Simulation summary

Q: What does HSE06@PBE give for SnSiO4 in I41md?
A: The calculated VBM–CBM gap is 4.4 eV.

Task: estimate the r2SCAN meta-GGA result for Li2CS3 in C2/m (remark: doubtful: it includes the strain energy of another functional's geometry).
Answer: formation energy per atom -0.5 eV atom⁻¹

Q: What does PW91 give for the lithium silver chloride LiAg3Cl4 in C2/m (remark: doubtful)?
A: The reciprocal of the direction-averaged inverse hole effective mass is 0.992 m₀.

Task: estimate the PBE+U result for Dy2V2O7 in Fd-3m (remark: 4f levels left out).
Answer: calculated band gap on the k-point mesh, which may exceed the true gap (0 if below 0.1 eV) 1.10 eV

Task: estimate the PET-OMat-S (machine-learned potential) result for InAl5P2As4 in Pmm2 ((010)-plane biaxial strain: -1.2%).
Answer: strain energy Es 3.076 meV/atom and mean biaxial stress (tension positive) -1.748 GPa

Q: What does GGA-PBE give for MoWO6 in P4mm?
A: The formation energy per atom is -2.0 eV atom⁻¹.

Q: What does PET-OMat-S (machine-learned potential) give for the titanium niobium nitride TiNb3N2 in Imm2?
A: The formation energy per atom is -0.9 eV atom⁻¹.

Q: What does GGA-PBEsol give for the gadolinium lutetium oxide GdLuO3 in P3m1?
A: The average volume per atom is 13 A^3/atom.

Q: What does GGA-PBEsol give for the zirconium tantalum carbide ZrTa5C6 in P-3m1 (uniaxial [11-20] strain of +2%)?
A: The average volume per atom is 11 A^3/atom.

Q: What does PET-OMAD-S (machine-learned potential) give for ordered Sn0.2Si0.8C in R3m?
A: The lowest zone-centre optic mode frequency (negative when imaginary) is 97.75 1/cm.

Task: estimate the r²SCAN+D3(BJ) result for zirconium diselenide in Fm-3m.
Answer: average volume per atom 23 A^3/atom

Q: What does DFT-LDA give for ordered Cd0.5Zn0.5Se in P3m1?
A: The formation energy per atom is -0.6 eV atom⁻¹.

Q: What does DFT-LDA give for L12 triiron aluminide (FM) (remark: doubtful: it includes the strain energy of another functional's geometry)?
A: The formation energy per atom is -0.2 eV atom⁻¹.
In experiments on Fe3Al (Fm-3m), the formation enthalpy is -78 kJ/mol (assessed experimental data).

Q: What does GGA-PBE give for ZrSi4Ge5 in I-4m2 (remark: doubtful: it includes the strain energy of another functional's geometry)?
A: The formation energy per atom is 0.2 eV atom⁻¹.

Task: estimate the GGA-PBEsol result for the hafnium vanadium titanium nitride HfVTiN3 in P3m1.
Answer: mass per unit volume 9.083 g/cc, avg. NN distance rNN 2.116 Å, a 3.039 Å, length of lattice vector c 7.301 Å and mean distance d_avg of the 6 nearest atoms from the V site 2.094 Å

Task: estimate the r2SCAN meta-GGA result for ordered Ga0.5Al0.5N in Pmn21.
Answer: G_VRH 123.0 GPa, VRH-averaged elastic modulus E 307.3 GPa, VRH Poisson's ratio 0.249, HV (empirical estimate) 18.57 GPa and polycrystalline longitudinal sound velocity 8.799 km/s

Q: What does MS2 give for the calcium barium tin oxide CaBaSn2O6 in P4/mmm?
A: The electron effective mass is 0.20 m₀.

Q: What does CHGNet 0.3.0 (machine-learned potential) give for CoNiGeSi in Pmn21 (-2.25% uniaxial strain along [100])?
A: The average volume per atom is 13 A^3/atom.

Task: estimate the DFT-LDA result for the rubidium cadmium scandium nitride RbCdScN2 in P-4m2.
Answer: reciprocal of the direction-averaged inverse hole effective mass 1.424 m₀, G_VRH 19.70 GPa, VRH-averaged elastic modulus E 52.94 GPa, elastic stiffness constant C11 123.4 GPa and elastic stiffness constant C12 67.68 GPa

Q: What does GGA-PBE give for Ba2CdGeO5 in Pmm2?
A: The average volume per atom is 17 A^3/atom.

Task: estimate the MACE-MPA-0+D3(BJ) (machine-learned potential) result for InGaSSe in P3m1 ((0001)-plane biaxial strain: +1.2%).
Answer: lowest zone-centre optic mode frequency (negative when imaginary) 20.13 1/cm

Task: estimate the PET-OMat-S (machine-learned potential) result for Tl2Te5 in I4/m (remark: without LO-TO splitting).
Answer: highest Γ-point phonon frequency 143 1/cm

Task: estimate the GW (G₀W₀@PBE) result for rocksalt barium selenide.
Answer: calculated VBM–CBM gap 3.2 eV
In experiments on it, the band gap is 3.42 eV (NaCl type, single crystal, 2 K, indirect, X conduction band to Gamma valence band).

Q: What does GGA-PBEsol give for the cesium barium iodide CsBaI3 in Pm-3m?
A: The lowest zone-centre optic mode frequency (negative when imaginary) is -29.39 1/cm, the average high-frequency dielectric constant is 3.100, the directionally averaged long-wavelength refractive index is 1.761 and the birefringence Δn (ne − no) is 0.000.